At the PBE+D3(BJ) level, CdZnP2S6 (space group #5) (+2% (001) biaxial strain) shows a lattice constant a of 6.179 Å, a unit-cell parameter b of 10.70 Å, a c-axis lattice parameter of 6.688 Å, a ρ of 3.405 g/cc, a mean nearest-neighbour distance of 2.166 Å and a shortest Zn nearest-neighbour distance of 2.577 Å.
According to EAM (force field), AlNi2Cu2 (space group #166) (remark: doubtful: it relaxed to a cell whose proportions differ from the given one's by over 8%; without LO-TO splitting) has an ω_max(Γ) of 289 cm⁻¹.
At the WC level, RbBi2 (space group Fd-3m) shows a computed energy band gap of 0.00 eV. Measurements on it find a band gap of 0 eV (a metal, no gap).
At the GGA-PBEsol level, MgZn2S3 (space group #156) shows a VRH shear modulus G of 26.70 GPa, an E_Hill of 71.14 GPa, an elastic stiffness constant C11 of 115.1 GPa, an elastic stiffness constant C12 of 51.24 GPa and an elastic stiffness constant C13 of 44.12 GPa.
At the GGA-PBE level, Rh3Ge (space group #221) (constrained to the Pd3Ge lattice) shows a bulk modulus K of 153 GPa.
At the GW (G0W0@LDA) level, InAlPAs (space group P3m1) (-1.6% biaxial strain in the (0001) plane) shows a computed lowest direct band-gap energy E_dir of 0.850 eV.
According to GGA-PBEsol, B1 lead monosulfide has a VRH shear modulus G of 33.20 GPa, an E_Hill of 84.13 GPa, an elastic stiffness constant C11 of 149.1 GPa, an elastic stiffness constant C12 of 15.72 GPa and an elastic stiffness constant C44 of 19.98 GPa. When PbS (Fm-3m) is measured, the shear modulus is 33 GPa (cubic, polycrystal, 293 K, isotropic average from single-crystal data), the Young's modulus is 83.3 GPa (galena), the C11 is 127 GPa (galena, single crystal, 298 K), the C12 is 29.8 GPa (cubic) and the C44 is 23 GPa (300 K).
According to PET-OMAD-S (machine-learned potential), SiNbN2 (space group I41/amd) (remark: without LO-TO splitting) has an ω_max(Γ) of 695 cm⁻¹.
According to GGA-PBE, PtNi3Ge2Si2 (space group #6) (+1% (100) biaxial strain) has a V/N of 13.9 Å³/atom.
At the SevenNet-0 (machine-learned potential) level, Fe3Co4PtNi4 (space group #25) shows a VRH shear modulus G of 50.29 GPa, an E_Hill of 136.8 GPa, a polycrystalline Poisson's ratio ν (Hill average) of 0.360, a longitudinal sound speed in the polycrystalline material of 4.761 km s⁻¹, a transverse acoustic velocity v_T in polycrystalline form of 2.229 km s⁻¹ and a Debye temperature (elastic) of 332.1 K.
According to r²SCAN, MgZnS2 (space group #156) (remark: doubtful: it includes the strain energy of another functional's geometry) has an E_form of -1.32 eV atom⁻¹.
According to GGA-PBE, BaTiO3 (barium metatitanate) (space group #20) (under uniaxial strain of +1% in the [001] direction) has a lattice constant a of 5.846 Å, a unit-cell parameter b of 9.988 Å, a c-axis lattice parameter of 14.28 Å, a ρ of 5.571 g/cc, a mean nearest-neighbour distance of 2.084 Å and a shortest O nearest-neighbour distance of 1.855 Å. In the lab, unstrained BaTiO3 (P4mm) shows a density of 6.01 g/cm³ (ceramic, sintered, made by direct writing, near full density).